{"compound": "ScHfPtZn", "space_group": "P4mm, no. 99", "method": "PBEsol", "lowest optical phonon at the zone centre (negative if imaginary) [cm⁻¹]": 97.34, "resistivity from phonons at 300 K (in the basal plane) [μΩ cm]": 40.74, "resistivity from phonons at 300 K (along c) [μΩ cm]": 64.45, "electron-phonon coupling constant λ": 0.535, "electrons' mean free path at 300 K [nm]": 3.903}
{"compound": "Hg4SSe2Te", "space_group": "Pmm2", "system": "on the lattice of Cd4SSe2Te", "method": "MACE-MPA-0 (machine-learned potential)", "remark": "without LO-TO splitting", "top optical phonon [cm-1]": 212}
{"compound": "SrMoF6", "space_group": "P312, no. 149", "system": "+1.6% biaxial (11-20) strain at constant perpendicular cell length", "method": "r2SCAN", "remark": "doubtful: the cells may differ in a second way, such as a distortion that only some of them made, so their differences needn't come from the stated change", "theoretical band gap [eV]": 0.71}
{"compound": "BP (boron monophosphide)", "space_group": "P63/mmc, no. 194", "measured": "BP (F-43m): volume 11.68 Å³/atom (diffraction)", "method": "TM", "volume [Å³/atom]": 9.9}
{"compound": "BaCoCu2O4", "space_group": "P4/mmm, no. 123", "system": "same cell size and shape as SrCoCu2O4", "method": "mTASK", "density of states within about 0.2 eV of the Fermi level [states/eV per atom]": 0.276, "spin polarisation near the Fermi level [%]": 43.32, "largest spin moment on one atom [μB]": 2.037}
{"compound": "AgCuZnGeTe4", "space_group": "I-4, no. 82", "method": "PET-MAD-S 1.6 (machine-learned potential)", "volume [Å³/atom]": 28.9}
{"compound": "TiV4AlC2", "space_group": "P-6m2", "method": "MACE-MPA-0 (machine-learned potential)", "shear modulus (Hill average) [GPa]": 60.08, "Young's modulus (Hill average) [GPa]": 164.1, "elastic constant C11 [GPa]": 297.1, "elastic constant C12 [GPa]": 163.3, "elastic constant C13 [GPa]": 138.1, "elastic constant C33 [GPa]": 364.1}
{"compound": "CaRuPb2O6", "space_group": "R-3, no. 148", "method": "HISS", "net moment [μB/atom]": 0.20}